Compound	Space group	measured	Functional	Result
Ca3La2UP6	C2/m, No. 12	-	r2SCAN+rVV10	nearest neighbours (U–P) 2.68 Å; nearest neighbours (Ca–P) 2.90 Å; nearest neighbours (La–P) 2.95 Å
RbScSnBr6	P312, No. 149	-	r2SCAN+rVV10	quadrupole coupling size (Sc) 1.56 MHz; highest NQR line (Sc) 0.333 MHz; field gradient Vzz (Sn) 1.16 ×10²¹ V/m²; field gradient's asymmetry (Sn) 0.00; field gradient Vzz (Br) -12.8 ×10²¹ V/m²; field gradient's asymmetry (Br) 0.44
Ti3PtAl2C	Fd-3m, No. 227	-	DFT (r2SCAN)	elastic constant (C11) 311 GPa; elastic constant (C12) 115 GPa; elastic constant (C44) 110 GPa
BaMg2Ag2	I4/mmm, No. 139	-	DFT (r2SCAN)	unscreened plasma energy of free electrons 4.66 eV; least unscreened plasma energy over polarisations 3.77 eV; lowest plasmon 7.95 eV; plasmonic quality −ε1/ε2 at 633 nm 1.2; sunlight absorbed by an opaque piece 26 %; daylight through a 10 nm film 39 %
CaSnF4	P4/mmm, No. 123	-	DFT (r2SCAN)	mean electron mass 0.59 m_e
C7H12O2	P21, No. 4	-	r2SCAN+rVV10	mean Bader basin volume (C) 7.9 Å³; mean Bader basin volume (H) 6.6 Å³; mean Bader basin volume (O) 15.7 Å³
PuPt	Cmcm	-	DFT (r2SCAN)	shear modulus 30.0 GPa; Young's modulus 82.1 GPa; Poisson ratio 0.37; density 15.7 g/cm³; hydrostatic bulk modulus 101 GPa; universal anisotropy index 0.43
La2NiO4	Cmce	-	r2SCAN+U	mean Bader basin volume (La) 18.2 Å³; mean Bader basin volume (Ni) 8.1 Å³; mean Bader basin volume (O) 12.8 Å³
BaSn2	Fd-3m, No. 227	BaSn2 (P-3m1): volume = 34.65 Å³/atom (293 K, diffraction)	DFT (r2SCAN)	volume 32.1 Å³/atom
SrAg2SnSe2S2	C2	-	r2SCAN+rVV10	shear modulus 14.6 GPa; Young's modulus 39.3 GPa; Poisson ratio 0.35; density 5.36 g/cm³; hydrostatic bulk modulus 39.9 GPa; universal anisotropy index 0.77
MoPd2Zn	P4/mmm	-	DFT (r2SCAN)	plasma frequency 3.67 eV; rms Fermi velocity 4.66 ×10⁵ m/s; resistivity times mean free path 19.5 ×10⁻¹⁶ Ω m²; lowest plasma frequency 3.58 eV; highest plasma frequency 3.71 eV; resistivity times mean free path along best axis 17.6 ×10⁻¹⁶ Ω m²
ScAg2Sn	Pmmn, No. 59	-	DFT (r2SCAN)	nearest neighbours (Ag–Ag) 2.85 Å; nearest neighbours (Ag–Sn) 2.91 Å; nearest neighbours (Sc–Sn) 3.02 Å